DFT results

Task: estimate the MACE-MPA-0 (machine-learned potential) result for MgLaCuP2 (P3m1).
Answer: volume 20.6 Å³ per atom

Q: What does MACE-MPA-0 (machine-learned potential) give for C6 Nb3 Ta1 Ti2 (C2/m)?
A: The volume is 11.0 Å³ per atom.

Measurements on TiSi2 (Fddd) find a volume of 14.14 Å³/atom (diffraction).
Q: What does TM give for C40 TiSi₂?
A: The volume is 13.8 Å³ per atom.

Q: What does r²SCAN give for Ge6 Na1 (Cmcm)?
A: The volume is 22.3 Å³ per atom.

Task: estimate the r²SCAN result for La1 Ni2 Sc1 Si2 (P-3m1).
Answer: volume 17.5 Å³ per atom

Task: estimate the LDA result for Mo1 Se4 Ti1 (Cm).
Answer: volume 19.7 Å³ per atom

Q: What does r²SCAN give for CoAg (P-3m1)?
A: The volume is 14.2 Å³ per atom.

Q: What does PBEsol give for Cr5 Ir1 (P4/mmm)?
A: The volume is 11.7 Å³ per atom.

Task: estimate the PBEsol result for La1 Mg1 Sn1 (Fmmm) (remark: doubtful: it relaxed to a cell whose proportions differ from the given one's by over 8%).
Answer: volume 27.9 Å³ per atom

Task: estimate the PBEsol result for Co3Ga2SnGe (C2/c) (remark: doubtful: it relaxed to a cell whose proportions differ from the given one's by over 8%).
Answer: volume 13.8 Å³ per atom

Task: estimate the r²SCAN result for Sc3Zn2In (P4/mmm).
Answer: volume 19.7 Å³ per atom

Task: estimate the MACE-MPA-0 (machine-learned potential) result for Ba1 Lu2 O5 Sr2 Te1 (I4mm).
Answer: volume 19.7 Å³ per atom

Task: estimate the MACE-MPA-0 (machine-learned potential) result for Cd1 Mn4 Ta1 (F-43m).
Answer: volume 13.5 Å³ per atom

Task: estimate the PET-OMat-S (machine-learned potential) result for Ce2 N2 Se1 (P-3m1).
Answer: volume 18.8 Å³ per atom

Task: estimate the HSE06 result for Mo1 Ni3 P3 W2 (Amm2).
Answer: volume 12.0 Å³ per atom

Task: estimate the r²SCAN result for Al4 Ni3 Ti1 (I4/mmm).
Answer: volume 13.0 Å³ per atom

Task: estimate the PBEsol result for ordered Ba₀.₅Sr₀.₅O₂ (Pmmm).
Answer: volume 16.5 Å³ per atom

Task: estimate the PBEsol result for Cd1 N2 Si1 (I-42d).
Answer: volume 11.7 Å³ per atom

Q: What does PBEsol give for Cu6 Ni5 Rh1 (P2/m)?
A: The volume is 11.1 Å³ per atom.

Experiment gives MnSi (P213) a volume of 11.84 Å³/atom (diffraction).
Q: What does PBEsol give for B20 MnSi (P213)?
A: The volume is 11.2 Å³ per atom.

Task: estimate the rev-vdW-DF2 result for Nb2SnReSe8 (Cm).
Answer: volume 22.6 Å³ per atom

Q: What does MACE-MPA-0 (machine-learned potential) give for La2Rh2In3 (C2/m)?
A: The volume is 23.8 Å³ per atom.

Task: estimate the r²SCAN result for Cl6 Cs2 Ru1 (Fm-3m).
Answer: volume 30.2 Å³ per atom

Q: What does PET-MAD-S 1.6 (machine-learned potential) give for As1 In2 N8 P1 Zn4 (Pm)?
A: The volume is 11.9 Å³ per atom.